{"formula": "LiMgPO₄", "sg": "Pnma", "case": "structure relaxed with r2SCAN+rVV10", "xc": "r2SCAN", "electronic permittivity": 2.59}
{"formula": "alpha-Fe₂O₃", "sg": "R3̄c", "xc": "PBE0", "energy of formation [eV per atom]": -1.77, "experimental value": "formation enthalpy -1.704 eV/atom (trigonal, 293 K)"}
{"formula": "antifluorite Be₂B", "xc": "vdW-DF-cx", "volume [Å³ per atom]": 8.0, "experimental value": "volume 8.49 Å³/atom (diffraction)"}
{"formula": "half-Heusler TiNiSn", "xc": "BEEF-vdW, with its ensemble's spread", "energy of formation [eV per atom]": -0.47}